Simulation summary

| crystal | symmetry | theory | result | observed |
|---|---|---|---|---|
| CdZn2Te3 | Cc, no. 9 | DFT-HSE06 | calculated lowest direct bandgap 2.01 eV; calculated Eg (with SOC) 1.71 eV | - |
| BaAg2SiS4 | I222, no. 23 | DFT-HSE06 | calculated lowest direct bandgap 2.25 eV | BaAg2SiS4 (I-42m): smallest direct gap 2.7 eV (powder, diffuse reflectance) |
| Sb2Se3 (antimony selenide) | P21/c, no. 14 | DFT-HSE06 | calculated lowest direct bandgap 1.62 eV; calculated Eg (with SOC) 1.41 eV | Sb2Se3 (Pnma): smallest direct gap 1.22 eV; Sb2Se3 (phase not stated): band gap 1.2 eV (direct, approximate value) |
| Mg2TeO5 | Cmcm | DFT-HSE06 | calculated lowest direct bandgap 4.17 eV; calculated Eg (with SOC) 4.17 eV | - |
| Na2GeTeO6 | R3, no. 146 | DFT-HSE06 | calculated lowest direct bandgap 5.08 eV; calculated Eg (with SOC) 4.94 eV | - |
| Ba3MgSb2O9 | P63/mmc | DFT-HSE06 | calculated lowest direct bandgap 4.82 eV; calculated Eg (with SOC) 4.82 eV | - |
| C8O4Se2 | Pnnm, no. 58 | DFT-HSE06 | calculated lowest direct bandgap 2.04 eV | - |
| Cu3Nb2O8 | P-1, no. 2 | DFT-PBEsol | calculated lowest direct bandgap 0.42 eV | Cu3Nb2O8 (P-1): band gap 2.5 eV (film, 145 nm, 295 K, UV-vis absorption edge) |
| Sr2GaTaO6 (strontium gallium tantalate) | I4/m, no. 87 | DFT-HSE06 | calculated lowest direct bandgap 5.70 eV; calculated Eg (with SOC) 5.60 eV | - |
| Mg3BiSb | P3m1, no. 156 | DFT-HSE06 | calculated lowest direct bandgap 1.02 eV; calculated Eg (with SOC) 0.05 eV | - |
| hollandite-type KAlTi3O8 | Cm, no. 8 | DFT-HSE06 | calculated lowest direct bandgap 4.27 eV | - |
| Li3AuS2 | Ibam, no. 72 | DFT-HSE06 | calculated lowest direct bandgap 2.74 eV; calculated Eg (with SOC) 2.55 eV | - |